Computed values

Formula & Space group & System & Method & Remark & Result & measured \\
\hline
Ti4Ru2NiAl9 & P4mm & - & HSE12s & - & calculated band gap E_g 0.00 eV & - \\
MgSc2Fe & #123 & -1% equibiaxial strain in (001) & revTPSS & doubtful & mean carrier speed at the Fermi energy 3.369 10⁵ m/s & - \\
Rb2AgNiF6 & #225 & - & DFT (LDA) & - & average DOS within approximately ±0.2 eV of the Fermi level 0.168 states/eV per atom; spin polarization ratio near the Fermi energy 98.92 %; max. atomic spin moment m_s 0.935 Bohr magnetons & - \\
Mg6MnAs2 & #190 & - & PBEsol+DMFT & not the ground state & largest paramagnetic-state d-shell local moment at long times 3.363 Bohr magnetons; maximum short-time (τ = 0) d-shell moment 3.474 Bohr magnetons & - \\
Ca2VO4 & #122 & ferromagnetic configuration & PBEsol+U & - & max. atomic spin moment m_s 0.936 Bohr magnetons & - \\
nickel germanide (NiGe) & #12 & - & DFT-PBEsol & - & average volume per atom 13.3 A^3/atom & NiGe (Pnma): volume = 13.40 Å³/atom (diffraction) \\
Si2C3 & Imma & +2.4% biaxial strain in the (010) plane & r²SCAN+D3(BJ) & - & maximum first-shell bond length around carbon 1.546 Å; relative change in the (010) interplanar spacing -0.810 % & - \\
BaReF6 & R-3 & - & DFT (r2SCAN) & doubtful & effective mass of electrons 3.28 m_0 & - \\
C6H6S6 & #14 & - & vdW-DF3-opt1 & - & calculated band gap E_g 2.35 eV & - \\
B2 CuZr & - & +4.5% [111] uniaxial strain & DFT-PBEsol & - & lowest Γ-point phonon frequency excluding acoustic modes (imaginary reported as negative) 134.4 1/cm & - \\
BaGaCuS3 & #63 & lattice fixed to that of BaScCuS3 & hybrid DFT (HSE06) & - & calculated band gap E_g 0.56 eV & - \\
Ca2WInO6 & #225 & - & DFT-PBEsol & - & heat of formation -2.27 eV/atom & - \\
C22H8NiO6S12 & #14 & - & rVV10 & without LO-TO splitting & highest Γ-point phonon frequency 3158 1/cm & - \\
CoNiCu3Al5 & #8 & - & DFT-PBEsol & - & average volume per atom 13.1 A^3/atom & - \\
SrAuAs & P-6m2 & +2.4% biaxial strain in the (0001) plane & LAK & - & average DOS within approximately ±0.2 eV of the Fermi level 0.033 states/eV per atom & - \\
CrPt6Cu & #225 & pressure: 4 GPa & DFT-PBEsol & - & unit-cell parameter a 7.656 Å; theoretical density 19.04 g cm⁻³; mean nearest-neighbour distance 2.707 Å; shortest Cr nearest-neighbour distance 2.707 Å; maximum first-shell bond length around chromium 2.707 Å; relative volume variation -1.468 % & - \\
CrMn2Pt & #225 & - & hybrid DFT (HSE06) & doubtful: the cells may be in different spin or electronic states, so their differences needn't come from the stated change & net spin moment 3.22 Bohr magnetons per atom & - \\
MnGe2 & P4/mmm & spins ferromagnetic & DFT (r2SCAN) & - & net spin moment 1.03 Bohr magnetons per atom & - \\
MgLa2ZrO6 & R-3 & +1.5% biaxial strain in the (0001) plane & r²SCAN+rVV10 & doubtful & effective mass of electrons 2.04 m_0 & - \\
Co2CuPtNi2Si6 & #6 & - & MACE-MPA-0 (machine-learned potential) & - & average volume per atom 13.5 A^3/atom & - \\
LaPt4CuGa2 & #12 & +1.5% equibiaxial strain in (001) & DFT-PBEsol & doubtful: it relaxed to a cell whose proportions differ from the given one's by over 8% & average volume per atom 17.3 A^3/atom & - \\
NaAgIn2Se4 & #42 & - & r²SCANh & - & calculated band gap E_g 1.38 eV & - \\
Mo2STe3 & #156 & ordered P3m1 structure with 18% unlike-atom pairs & PBE0 & doubtful: it includes the strain energy of another functional's geometry & energy per atom referenced to the P3m1-ordered phase with 22% unlike pairs 0.218 meV per atom & - \\
V4SSe6Te & #8 & - & r²SCAN+D3(BJ) & - & average DOS within approximately ±0.4 eV of the Fermi level 0.275 states/eV per atom; spin polarization ratio near the Fermi energy -9.27 %; max. atomic spin moment m_s 1.143 Bohr magnetons & - \\
Zn5SeTe4 & #119 & - & hybrid DFT (HSE06) & - & theoretical density 5.476 g cm⁻³; mean nearest-neighbour distance 2.612 Å; unit-cell parameter a 4.288 Å; lattice constant c 30.22 Å; mean bond length between the Zn site and its 4 nearest neighbours 2.624 Å & - \\
CdHg3Pb2Si2P8 & #5 & - & PET-OMAD-S (machine-learned potential) & - & heat of formation 0.07 eV/atom & - \\
Fe2Co4AlGa & #129 & - & PBEsol+DMFT & - & largest paramagnetic-state d-shell local moment at long times 2.597 Bohr magnetons; maximum short-time (τ = 0) d-shell moment 2.800 Bohr magnetons & - \\
Co2CuAl & #123 & - & hybrid DFT (HSE06) & doubtful: it relaxed to a cell whose proportions differ from the given one's by over 8% & average volume per atom 12.2 A^3/atom & - \\
Co2GaGe & #225 & under uniaxial strain of +2.25% in the [111] direction, other dimensions fixed & PBEsol+DMFT & - & largest paramagnetic-state d-shell local moment at long times 0.352 Bohr magnetons; maximum short-time (τ = 0) d-shell moment 1.380 Bohr magnetons; mass enhancement m*/m 1.680 & - \\
ScMn3Au12 & #123 & - & DFT-PBEsol & not the ground state & average volume per atom 16.8 A^3/atom & - \\
BaPdAuGa & #160 & - & hybrid DFT (HSE06) & - & calculated band gap E_g 0.00 eV & - \\
magnesia (MgO) & #87 & - & r²SCANh & - & calculated min. direct gap 4.763 eV & MgO (rock salt, Fm-3m): band gap = 7.83 eV \\